DFT results

La2Ir5Ni5 [Pmmm] / DFT (PBEsol) / average DOS within approximately ±0.4 eV of the Fermi level: 0.958 states/eV per atom / polycrystalline shear modulus in the Voigt-Reuss-Hill approximation: 88.67 GPa / VRH Young's modulus: 232.9 GPa / Hill-averaged Poisson ratio: 0.313
tetragonal Ir2CaGe2 [I4/mmm, no. 139], Pt-for-Ir substitution (Pt_{Ir}), 1-in-10 replacement / HSE06 hybrid DFT / average DOS within approximately ±0.4 eV of the Fermi level: 0.229 states/eV per atom
beta-W-type InNb3, W-for-In substitution (W_{In}), 1-in-8 replacement / r2SCAN+rVV10 / average DOS within approximately ±0.4 eV of the Fermi level: 1.095 states/eV per atom
tetragonal VNbZrN [P4mm, no. 99] / r2SCAN meta-GGA / average DOS within approximately ±0.4 eV of the Fermi level: 0.792 states/eV per atom
Nb2Mo6C3N5 [P3m1] / HSE06 hybrid DFT / average DOS within approximately ±0.4 eV of the Fermi level: 0.240 states/eV per atom
orthorhombic Ga4CoBa [Pmma, no. 51] / optPBE-vdW / average DOS within approximately ±0.4 eV of the Fermi level: 0.492 states/eV per atom
hexagonal AuSrP [P-6m2, no. 187], Ag-for-Au substitution (Ag_{Au}), dopant: Ag, 12.5% / DFT-LDA / average DOS within approximately ±0.4 eV of the Fermi level: 0.223 states/eV per atom
trigonal Zn3Cu2Ni [P-3m1, no. 164] / HSE06 hybrid DFT / average DOS within approximately ±0.4 eV of the Fermi level: 0.263 states/eV per atom
tetragonal BiTi2Hf2Sb [I4mm, no. 107] / DFT (PBEsol) / average DOS within approximately ±0.4 eV of the Fermi level: 0.690 states/eV per atom
WAl4 [Cm], Ge substituting for Al (site 2 of 7), 1 in 24 / optB88-vdW / average DOS within approximately ±0.4 eV of the Fermi level: 0.277 states/eV per atom
trigonal ordered Hf0.2Zr0.8Se1.4Te0.6 [P3m1, no. 156] / rVV10 (remark: doubtful: the average over energy may be far from the value at the Fermi level itself, and can even change the other way) / average DOS within approximately ±0.4 eV of the Fermi level: 0.269 states/eV per atom
cubic ordered Ba0.5Sr0.5Mg2 [F-43m, no. 216], neutral Sr monovacancy (V_{Sr}), 24-atom simulation cell / r2SCAN meta-GGA / average DOS within approximately ±0.4 eV of the Fermi level: 0.809 states/eV per atom
orthorhombic Ga9Ag2Mg3 [Immm, no. 71], Li-for-Ag substitution (Li_{Ag}), dopant: Li, 25% / r2SCAN meta-GGA / average DOS within approximately ±0.4 eV of the Fermi level: 0.259 states/eV per atom
monoclinic Ru2OsFeTa12 [Cm, no. 8] / optPBE-vdW / average DOS within approximately ±0.4 eV of the Fermi level: 0.679 states/eV per atom / energy relative to the composition-weighted average of Ta6FeRu and Ta6OsRu in their C2/m forms: 0.581 meV/atom
Nb3Si5C8 [P3m1], Ta substituting for Nb (site 3 of 3), 8.33% Ta / DFT-LDA / average DOS within approximately ±0.4 eV of the Fermi level: 0.348 states/eV per atom
hexagonal In6SrBa4 [P-6m2, no. 187], neutral In monovacancy (V_{In}) (5-fold site), 33-atom simulation cell / rMS-RPBEl / average DOS within approximately ±0.4 eV of the Fermi level: 0.622 states/eV per atom
orthorhombic AuIrVNb5 [Pmm2, no. 25] / r2SCAN meta-GGA / average DOS within approximately ±0.4 eV of the Fermi level: 0.933 states/eV per atom / polycrystalline shear modulus in the Voigt-Reuss-Hill approximation: 90.95 GPa / VRH Young's modulus: 239.1 GPa / energy relative to the composition-weighted average of V6IrAu and Nb6IrAu in their Pm-3 forms: 29.61 meV/atom / Hill-averaged Poisson ratio: 0.314 / longitudinal acoustic velocity (polycrystalline average): 5.485 km/s
monoclinic VNbSb4 [Cm, no. 8] / HISS / average DOS within approximately ±0.4 eV of the Fermi level: 0.149 states/eV per atom
tetragonal AlTiLaGe2 [I-4m2, no. 119], vanadium-for-Ti substitution, 1-in-5 replacement / DFT (PBEsol) / average DOS within approximately ±0.4 eV of the Fermi level: 0.756 states/eV per atom / degree of spin polarisation around E_F: 3.51 % / total spin magnetic moment of the cell: 1.264 μB / highest spin moment of any atom: 1.202 μB
Heusler SnCo2Sc / DFT (PBEsol) / average DOS within approximately ±0.4 eV of the Fermi level: 0.550 states/eV per atom / degree of spin polarisation around E_F: 31.34 % / highest spin moment of any atom: 0.620 μB [experimental value: ordered moment 0.55 μB (for Co, magnetization at 5 K)]
cubic Ti4N [Pm-3m, no. 221], neutral native Ti interstitial (Ti_{i}), 35-atom simulation cell / HSEsol / average DOS within approximately ±0.4 eV of the Fermi level: 0.622 states/eV per atom
WC-type ruthenium monoboride, Bi-for-Ru substitution (Bi_{Ru}), 1-in-18 replacement / rMGGAC / average DOS within approximately ±0.4 eV of the Fermi level: 0.295 states/eV per atom
Co7Cu3 [P3m1] / vdW-DF-cx / average DOS within approximately ±0.4 eV of the Fermi level: 0.871 states/eV per atom / degree of spin polarisation around E_F: -46.66 % / highest spin moment of any atom: 1.556 μB
Nb4GeC2Sb [P-6m2], Ga substituting for Ge, 1 in 4 / LDA+SOC / average DOS within approximately ±0.4 eV of the Fermi level: 0.471 states/eV per atom
trigonal PdCo5 [P-3m1, no. 164] / r2SCAN meta-GGA / average DOS within approximately ±0.4 eV of the Fermi level: 0.772 states/eV per atom / degree of spin polarisation around E_F: -63.39 % / highest spin moment of any atom: 2.011 μB
Hf3Zr3VBi2 [P31m], neutral Zr vacancy, 27-atom cell / HSE06 hybrid DFT (remark: doubtful: the average over energy may be far from the value at the Fermi level itself, and can even change the other way) / average DOS within approximately ±0.4 eV of the Fermi level: 0.548 states/eV per atom
tetragonal Rh2MgSi [P4/mmm, no. 123], neutral Mg monovacancy (V_{Mg}), 32-atom simulation cell / HSE06 hybrid DFT / average DOS within approximately ±0.4 eV of the Fermi level: 0.215 states/eV per atom
Tl2VF6 [Fm-3m], neutral V vacancy, 36-atom cell / HSE06 hybrid DFT / average DOS within approximately ±0.4 eV of the Fermi level: 0.253 states/eV per atom / degree of spin polarisation around E_F: -39.25 % / total spin magnetic moment of the cell: 1 μB / highest spin moment of any atom: 0.052 μB
orthorhombic ordered YZn4In0.5Ga0.5 [Immm, no. 71] / DFT (PBEsol) / average DOS within approximately ±0.4 eV of the Fermi level: 0.341 states/eV per atom / energy relative to the composition-weighted average of YZn4Ga and YZn4In in their Cmmm forms: 3.286 meV/atom
Y6Te3Se2 [C2/m], P substituting for Se, 1 in 6 / r2SCAN meta-GGA / average DOS within approximately ±0.4 eV of the Fermi level: 0.567 states/eV per atom
cubic CuRh2Ge [Fm-3m, no. 225] / HSE06 hybrid DFT / average DOS within approximately ±0.4 eV of the Fermi level: 0.264 states/eV per atom
monoclinic AlIn5N3As3 [Cm, no. 8], Si-for-As substitution (Si_{As}) (site 2 of 3), 1-in-9 replacement / mBEEF / average DOS within approximately ±0.4 eV of the Fermi level: 0.092 states/eV per atom